Computed values

Calculations on CdEu₂B₂O₆ in #12 with PBE+U yield a ΔHf of -2.82 eV/atom.
With DFT (PBE), we obtain for titanium monosilicide in #221 (at 1.5 GPa) an atomic volume of 14.9 Å³ per atom.
Calculations on Nb₄CN₃ in #164 with DFT (LDA) yield an atomic volume of 10.6 Å³ per atom.
Calculations on rock-salt stannous telluride in #225 with DFT (PBEsol) yield a Hill shear modulus of 30.50 GPa, a modulus of elasticity (Hill average) of 75.30 GPa, an elastic stiffness coefficient c11 of 137.0 GPa, an elastic stiffness coefficient c12 of 2.35 GPa, an elastic stiffness coefficient c44 of 16.80 GPa and a Poisson's ratio (Voigt–Reuss–Hill average) of 0.234. Experiment gives it a shear modulus of 20.8 GPa (isotropic average of measured elastic constants), a Young's modulus of 51.2 GPa (ultrasonic pulse echo), a C11 of 112.5 GPa (298 K), a C12 of 2.1 GPa (cubic, 293 K), a C44 of 11.72 GPa (298 K) and a Poisson's ratio of 0.267 (isotropic average of measured elastic constants).
With PET-OMat-S+D3(BJ) (machine-learned potential), we obtain for VNb₂TaO₁₀ in #6 (+2.4% uniaxial strain along [010]) an E(ε) − E(0) of 4.959 meV atom⁻¹ and a stress along the uniaxial loading direction (positive for tension) of 4.808 GPa.
Calculations on rock-salt vanadium(III) nitride in #225 with PET-OMAD-S (machine-learned potential) yield a Hill shear modulus of 153.9 GPa, a modulus of elasticity (Hill average) of 398.3 GPa, an elastic stiffness coefficient c11 of 626.3 GPa, an elastic stiffness coefficient c12 of 169.8 GPa, an elastic stiffness coefficient c44 of 117.7 GPa and a Poisson's ratio (Voigt–Reuss–Hill average) of 0.294. Experimentally, it has a shear modulus of 142 GPa (NaCl type) and a Young's modulus of 380 GPa (cubic, 298 K). Experimentally, VN (Fm-3m) has a C12 of 135 GPa (film, line-focus acoustic microscopy), a C44 of 133 GPa (film, line-focus acoustic microscopy) and a Poisson's ratio of 0.256 (film, VRH average of measured elastic constants). Experimentally, VN (cubic, Fm-3m) has a C11 of 537 GPa (epitaxial single-crystal film on MgO(001), 2.6 um thick, SAW velocity directional variation).
Calculations on Zn₂PBr in #160 (+2% biaxial strain in the (0001) plane) with PET-MAD-S 1.6+D3(BJ) (machine-learned potential) yield an E(ε) − E(0) of 7.505 meV atom⁻¹ and a mean biaxial stress (tension positive) of 2.548 GPa.
With DFT (PBE), we obtain for GePb₂C₃ in #156 a density of electronic states g(E) within roughly 0.2 eV on either side of the Fermi level of 0.230 states/eV per atom.
Calculations on an atomically thin sheet of ZrHf₂S₂Se₄ (-1% biaxial strain in its plane) with DFT (PBE) yield an ionization energy of 5.63 eV.
Calculations on CsGeI₂Br in #47 (+1% biaxial strain in the (001) plane) with PET-OMAD-S (machine-learned potential) yield a lowest optical-branch frequency at the BZ center (negative for an imaginary mode) of -100.5 1/cm.
With SevenNet-l3i5 (machine-learned potential), we obtain for MgCd2ZnO4 in P3m1 a ΔHf of -1.47 eV/atom.
Calculations on Zn₃HgSe₂Te₂ in #6 with DFT (r2SCAN) yield a computed minimum vertical band gap of 0.672 eV.
Calculations on potassium hexabromoselenate(IV) in #225 (+2.25% biaxial strain in the (001) plane, other dimensions held) with HSE06@PBE yield a computed minimum vertical band gap of 3.026 eV.
Calculations on MnVBi2Br2 in Pm with SevenNet-0 (machine-learned potential) (remark: not the ground state) yield a bulk modulus of 31 GPa.
With r2SCAN+rVV10, we obtain for Hf₅ZrN₆ in #12 an atomic volume of 11.5 Å³ per atom.
Calculations on Cd₂BaP₂ in #164 with PET-OMAD-S+D3(BJ) (machine-learned potential) yield an atomic volume of 23.7 Å³ per atom.